CdGeAs2 (Amm2)
functional: PBE
electronic DOS in a window of about ±0.4 eV centered on the Fermi energy: 0.288 states/eV per atom

chromium vanadium sulfide (CrVS₄) (#10), (001) plane strained biaxially by -4.5%
functional: optB88-vdW
remark: doubtful
electronic DOS in a window of about ±0.4 eV centered on the Fermi energy: 0.483 states/eV per atom

Sn3As4 (P63/m)
functional: PW91
electronic DOS in a window of about ±0.4 eV centered on the Fermi energy: 0.302 states/eV per atom

Sn6SiC5 (Cm)
functional: PBEsol
electronic DOS in a window of about ±0.4 eV centered on the Fermi energy: 0.259 states/eV per atom

ordered WTiSe₀.₅S₀.₅Te₃ (#6)
functional: optB88-vdW
electronic DOS in a window of about ±0.4 eV centered on the Fermi energy: 0.409 states/eV per atom

CoPd3Si8 (Pmmm)
functional: RPBE
electronic DOS in a window of about ±0.4 eV centered on the Fermi energy: 0.248 states/eV per atom

Co-Cu-Au-In compound CoCu₂Au₃In₆ (#10)
functional: PBE
electronic DOS in a window of about ±0.4 eV centered on the Fermi energy: 0.433 states/eV per atom

CsW2O6 (Fd-3m), +3% biaxial strain in the (001) plane, other dimensions held
functional: LDA
remark: doubtful: the average over energy may be far from the value at the Fermi level itself, and can even change the other way
electronic DOS in a window of about ±0.4 eV centered on the Fermi energy: 0.501 states/eV per atom

cobalt nickel silicide (Co₃NiSi₈) (#65), +2% strain along [010], no Poisson relaxation
functional: PBEsol
electronic DOS in a window of about ±0.4 eV centered on the Fermi energy: 0.267 states/eV per atom
energy relative to the unstrained structure: 3.827 meV/atom
stress along the uniaxial loading direction (positive for tension): 4.835 GPa

Ir-Cu-Al compound IrCu₄Al₇ (#47)
functional: PBE
electronic DOS in a window of about ±0.4 eV centered on the Fermi energy: 0.325 states/eV per atom

Zr2CN (C2/c)
functional: SCAN
electronic DOS in a window of about ±0.4 eV centered on the Fermi energy: 0.225 states/eV per atom

Ge₇C (#156), sheared by +4.5% between the [0001] and [1-100] axes
functional: GFN1-xTB (tight binding)
electronic DOS in a window of about ±0.4 eV centered on the Fermi energy: 0.178 states/eV per atom
energy relative to the unstrained structure: 2.996 meV/atom
σ_shear: 1.043 GPa

L12 GaFe₃ (#221), alternating spin-up and spin-down (111) planes
functional: PW91
electronic DOS in a window of about ±0.4 eV centered on the Fermi energy: 1.148 states/eV per atom
largest single-site spin moment (m_max): 1.663 μ_B
lab value: GaFe3 (Fm-3m): ordered moment 2.5 μB (for Fe)

SrFeO2 (P4/mmm), spins ferromagnetic
functional: WC
electronic DOS in a window of about ±0.4 eV centered on the Fermi energy: 0.445 states/eV per atom
spin polarization ratio near the Fermi energy: -64.91 %
largest single-site spin moment (m_max): 2.816 μ_B
lab value: SrFeO2 (P4/mmm): ordered moment 3.6 μB (for Fe, 10 K, neutron powder diffraction)

SbB₇N₈ (#187), at the lattice parameters of AlB₇N₈
functional: r2SCAN+rVV10
electronic DOS in a window of about ±0.4 eV centered on the Fermi energy: 0.055 states/eV per atom

tungsten chromium oxide (W₂CrO₉) (#65)
functional: r2SCAN
electronic DOS in a window of about ±0.4 eV centered on the Fermi energy: 0.231 states/eV per atom

ordered CoGe₀.₅Si₀.₅ (#14)
functional: PBE
remark: doubtful
electronic DOS in a window of about ±0.4 eV centered on the Fermi energy: 0.651 states/eV per atom

Ni-Ag-In compound NiAgIn₂ (#12)
functional: PBEsol
electronic DOS in a window of about ±0.4 eV centered on the Fermi energy: 0.400 states/eV per atom

tungsten titanium vanadium oxide (W₂TiVO₈) (#47), (001) in-plane biaxial strain of +3%, no out-of-plane cell relaxation
functional: PBE
remark: doubtful
electronic DOS in a window of about ±0.4 eV centered on the Fermi energy: 0.687 states/eV per atom
energy relative to the unstrained structure: 35.62 meV/atom
average of the two in-plane principal stresses (tension taken as positive): 16.40 GPa

iridium germanide (Ir₃Ge₇) (#229), +1% strain along [001], no Poisson relaxation
functional: PBEsol
electronic DOS in a window of about ±0.4 eV centered on the Fermi energy: 0.214 states/eV per atom
energy relative to the unstrained structure: 1.263 meV/atom
stress along the uniaxial loading direction (positive for tension): 2.784 GPa

Ta2WC3 (C2/m)
functional: PBEsol
electronic DOS in a window of about ±0.4 eV centered on the Fermi energy: 0.361 states/eV per atom
shear modulus (VRH average): 226.3 GPa
VRH Young's modulus: 561.3 GPa

delta-MoN (P63mc), -0.8% biaxial strain in the (0001) plane
functional: r2SCAN
electronic DOS in a window of about ±0.4 eV centered on the Fermi energy: 0.365 states/eV per atom
energy relative to the unstrained structure: 2.717 meV/atom
average of the two in-plane principal stresses (tension taken as positive): -5.112 GPa

C14 Zn₂Ti (#194), (0001) plane strained biaxially by +3%
functional: PBEsol
remark: doubtful
electronic DOS in a window of about ±0.4 eV centered on the Fermi energy: 1.105 states/eV per atom

TaW2MoS8 (P-6m2)
functional: LDA
electronic DOS in a window of about ±0.4 eV centered on the Fermi energy: 0.168 states/eV per atom